| Compound | Symmetry | System | Theory | Remark | Result | expt. |
|---|---|---|---|---|---|---|
| Hf3Br2Cl4 | P3m1 | - | SevenNet-0+D3(BJ) (machine-learned potential) | - | average volume per atom 22.3 Å³ per atom | - |
| SrCd2Au2Al2 | R-3m | - | GGA-PBEsol | - | frequency of the lowest Γ-point optical mode (negative values denote imaginary frequencies) 48.84 cm-1 | - |
| Ta3MoN2 | P3m1 | - | HSE | - | computed VBM–CBM gap 0.00 eV | - |
| Ta2Cr3 | I4/mmm | - | r²SCAN | - | average volume per atom 14.0 Å³ per atom | - |
| TiCu3 | Pm-3m | at the lattice parameters of TiPd3 | r²SCAN+rVV10 | - | DOS within ~0.2 eV of E_F 1.248 states/eV per atom; mean Fermi velocity ⟨v_F⟩ 2.643 10⁵ m/s; near-E_F spin polarization 46.51 %; highest spin magnetic moment among all atomic sites 1.130 μ_B | - |
| CaAgAsS4 | I-4 | I-4-type order, 78% pairs of dissimilar atoms | LDA | doubtful: it includes the strain energy of another functional's geometry | heat of formation -0.60 eV per atom | - |
| SO2 (sulfur dioxide) | P42/mnm | - | HSE06+D3(BJ) | - | DOS within ~0.2 eV of E_F 0.064 states/eV per atom | - |
| Ag4Cd2SnGeS8 | Pm | at 1.5 GPa | BEEF-vdW | - | electron effective mass 0.13 mₑ | - |
| ZnAl2Se4 | R-3m | - | GW (G0W0@r²SCAN) | - | computed VBM–CBM gap 2.21 eV | ZnAl2Se4 (I-4): band gap = 3.52 eV (13 K, optical energy gap) |
| InGa4P2As3 | Imm2 | - | GGA-PBEsol | - | electron effective mass 0.04 mₑ | - |
| AuCu8 | I4/mmm | - | HSE | - | heat of formation -0.02 eV per atom | - |
| KInTe | Cmcm | - | HSE | - | computed VBM–CBM gap 0.44 eV | - |
| LiBiO3 (lithium bismuthate) | R3c | - | GGA-PBEsol | - | volumetric mass density 7.531 g cm⁻³; mean nearest-neighbour distance 2.027 angstrom; lattice constant a 5.324 angstrom; length of lattice vector c 14.23 angstrom; average nearest-neighbor distance at the 6-coordinate Bi site 2.126 angstrom | - |
| AlMn | P4/mmm | -1.2% biaxial strain parallel to (001) | GGA-PBEsol | not the ground state | out-of-plane strain normal to (001) 1.655 % | - |
| HfTi2PdNi3P4 | Pm | under 6 GPa | MS-B86bl | - | computed VBM–CBM gap 0.00 eV | - |
| CuMoO4 (copper molybdate) | Cmcm | - | PBEsol+SOC | - | net spin moment 0.17 μB/atom | - |
| Hg4ZnSeTe4 | I-4m2 | +1% biaxial strain in the (001) plane | Stillinger-Weber (force field) | - | strain energy 1.088 meV per atom; direction-averaged in-plane stress σ_ip (positive for tension) 0.550 GPa | - |
| Ta3W2Mo | Cmmm | - | PET-MAD-S 1.6 (machine-learned potential) | - | heat of formation -0.12 eV per atom | - |
| Pb4Hf3O10 | I4/mmm | on the lattice of Ba4Hf3O10 | HSE | - | computed VBM–CBM gap 3.13 eV | - |
| Bi4SSeTe4 | R3m | +2% uniaxial strain along [11-20] | rev-vdW-DF2 | doubtful: the gap is so narrow that the bands may be crossed or inverted | computed direct band gap 0.125 eV | - |
| UNi2Ge2 | I4/mmm | - | PET-OMat-S (machine-learned potential) | not the ground state | average volume per atom 16.0 Å³ per atom | volume = 15.96 Å³/atom (diffraction) |
| HfZr2NiSi4 | Pm | at the lattice parameters of HfTi2NiSi4 | r²SCAN | - | DOS within ~0.2 eV of E_F 0.408 states/eV per atom | - |
| Co3Ni2 | R-3m | - | EAM (force field) | - | frequency of the lowest Γ-point optical mode (negative values denote imaginary frequencies) 78.23 cm-1 | - |
| SnSSe | Pm | - | LDA | doubtful: it includes the strain energy of another functional's geometry | heat of formation -0.42 eV per atom | - |
| LuCoGaO4 | Cm | under 12 GPa | r²SCAN+rVV10 | - | electron effective mass 0.42 mₑ | - |
| HgCdSSe | Cm | - | Stillinger-Weber (force field) | - | frequency of the lowest Γ-point optical mode (negative values denote imaginary frequencies) 57.16 cm-1 | - |
| SnC (tin carbide) | P-4m2 | - | LDA | - | average volume per atom 16.8 Å³ per atom | - |
| W4V3 | R-3m | - | r²SCAN | - | DOS within ~0.2 eV of E_F 0.773 states/eV per atom | - |
| NbVO4 | Pmc21 | - | PBEsol+SOC | - | net spin moment 0.33 μB/atom | - |
| Fe2Al3Si | Fd-3m | - | HSE | - | computed VBM–CBM gap 0.00 eV | - |
| Cd6TeS5 | P31m | - | GGA-PBEsol | - | frequency of the lowest Γ-point optical mode (negative values denote imaginary frequencies) 37.75 cm-1 | - |
| Mn4Fe2GeSi | P-4m2 | -1.2% biaxial strain in the (001) plane | MACE-MPA-0 (machine-learned potential) | - | average volume per atom 11.2 Å³ per atom | - |